| formula | symmetry | case | method | remark | result | experiment |
|---|---|---|---|---|---|---|
| HfTi2VO8 | C222 | +1.6% biaxial strain in the (100) plane, other dimensions held | r2SCAN meta-GGA | - | net spin moment 0.08 μB per atom | - |
| Co2BC | P-6m2 | - | DFT (PBEsol) | - | ρ_calc 7.322 g cm⁻³; average nearest-neighbor distance ⟨dNN⟩ 1.971 Å; lattice parameter a 2.760 Å; lattice constant c 19.34 Å; average nearest-neighbor distance at the 6-coordinate Co site 2.001 Å | - |
| Ti2Nb2FeAl7 | Imm2 | - | PET-OMat-S (machine-learned potential) | - | lowest zone-center optical phonon frequency (negative if imaginary) 105.5 cm^-1 | - |
| TiCr2S6 | C2/m | +0.75% uniaxial strain along [010] | r2SCAN+rVV10 | - | computed energy gap 0.00 eV | - |
| UGa2 | P6/mmm | - | DFT (PBEsol) | doubtful: the cell's symmetry or starting geometry may have kept it from a lower structure | ρ_calc 11.61 g cm⁻³; average nearest-neighbor distance ⟨dNN⟩ 2.750 Å; lattice parameter a 4.695 Å; lattice constant c 2.827 Å; average nearest-neighbor distance at the 11-coordinate Ga site 2.921 Å | density 10.3 g/cm³ (AlB2 type, 298 K, X-ray density, X-ray diffraction), a = 4.213, c = 4.012 Å |
| MoCo2Al | Fm-3m | - | DFT (PBEsol) | without LO-TO splitting | highest Γ-point phonon frequency 332 cm^-1 | - |
| CoRu5Sn6 | C2/m | -2.4% biaxial strain in the (001) plane | CHGNet 0.3.0 (machine-learned potential) | - | volume per atom 19.3 Å³/atom | - |
| CaIn2Bi2 | P6_3/mmc | - | MACE-MPA-0 (machine-learned potential) | without LO-TO splitting | highest Γ-point phonon frequency 156 cm^-1 | - |
| Hf4GaS8 | F-43m | on the lattice of Ti4GaS8 | DFT (PBEsol) | - | bulk elastic modulus 117 GPa | - |
| Pd3Ni3Ag2AuSn6 | R3 | -1% biaxial strain in the (10-10) plane | HSE06 hybrid DFT | - | volume per atom 17.8 Å³/atom | - |
| GaNbO4 | C2/m | - | DFT-LDA | - | electron band mass 1.73 m0 | - |
| Y2SiWO8 | I-4 | - | mBJ | - | computed energy gap 3.73 eV | - |